First-principles data

Hg3CdTe4 (P-43m) | r²SCAN | wavenumber of the lowest-lying optical phonon at the Brillouin zone centre (negative if imaginary): 14.95 1/cm | isotropic average of the lattice thermal conductivity tensor at room temperature: 0.882 W m-1 K-1
AgInTe2 (I-42d, #122), biaxial ε_∥ = -2.4%, (100) plane | r²SCAN (remark: without LO-TO splitting) | maximum zone-center phonon frequency (no LO-TO splitting): 170 1/cm [expt.: unstrained AgInTe2 (I-42d): highest zone-centre phonon = 168 cm⁻¹ (far-infrared reflectivity)]
Cs3RbCl4 (Cmmm, #65) | LDA (remark: doubtful) | harmonic mean of the directional hole effective masses: 1.900 mₑ
Sr2AuO2Cl (R-3m) | r2SCAN+D3(BJ) | conduction-band effective mass: 0.62 mₑ